First-principles data

[r²SCAN+rVV10] Cs2LiVS4 (Fddd): volume = 29.5 Å³ per atom; vs experimental value: volume 29.98 Å³/atom (diffraction)